Computed values

revTPSS predicts that PdS2 (space group Pa-3, No. 205) (lattice fixed to that of PdSe2) has a density of states within about 0.4 eV of the Fermi level of 0.628 states/eV per atom.

DFT-PBEsol gives Ga2O3 (space group C2/c, No. 15) (lattice fixed to that of Al2O3) (remark: without LO-TO splitting) a highest zone-center phonon of 782 cm⁻¹. Experiment gives unstrained Ga2O3 (monoclinic beta, C2/m) a highest zone-centre phonon of 766.7 cm⁻¹ (single crystal, 300 K, Raman scattering).

DFT-PBE predicts that ordered Ta0.75Nb0.25C (space group Cmmm, No. 65) (under uniaxial strain of -1.5% in the [001] direction) has a longest distance from Nb to its first shell of neighbours of 2.254 Å and a mean transverse strain of 0.354 %.

AM05 predicts that FeCoNi2 (space group R-3m, No. 166) ((0001) biaxial strain, ε = -0.5%) has a volume of 10.4 Å³ per atom.

DFT-r2SCAN predicts that Hf2CoCu (space group P4/mmm) has a density of states within about 0.2 eV of the Fermi level of 0.818 states/eV per atom and a mean Fermi velocity of 3.561 10⁵ m/s.

SevenNet-0 (machine-learned potential) predicts that CuBaH3 (space group Pm-3m, No. 221) has a lowest optical phonon at the zone centre (negative if imaginary) of -718.4 cm⁻¹.

DFT-r2SCAN gives CoNi2Fe2 (space group R3m, No. 160) (remark: doubtful: it includes the strain energy of another functional's geometry) a formation energy of 0.02 eV per atom.

GFN1-xTB (tight binding) gives Ge9Si7 (space group Pm) (-2.4% biaxial strain in the (100) plane) a volume of 22.5 Å³ per atom.

WC gives austenitic Ni2MnGa ((001) biaxial strain, ε = +1%) a density of states within about 0.2 eV of the Fermi level of 0.699 states/eV per atom, a mean Fermi velocity of 4.130 10⁵ m/s, a spin polarisation near the Fermi level of -32.84 % and a largest spin moment on one atom of 3.335 μB. As measured, unstrained Ni2MnGa (L2_1, Fm-3m) has an ordered moment of 2.74 μB (for Mn, extrapolated to 0 K, polarised neutron scattering).

SevenNet-l3i5 (machine-learned potential) predicts that Ni3Au2Cd3 (space group Pmmm, No. 47) has a lowest optical phonon at the zone centre (negative if imaginary) of 55.11 cm⁻¹.

DFT-PBEsol gives β-Fe2PO5 a magnetic moment of 0.00 μB per atom.

DFT-r2SCAN predicts that HfP2S6 (space group Fdd2, No. 43) ((001) biaxial strain, ε = -1%) has a longest distance from S to its first shell of neighbours of 2.031 Å and a strain normal to the (001) plane of 0.385 %.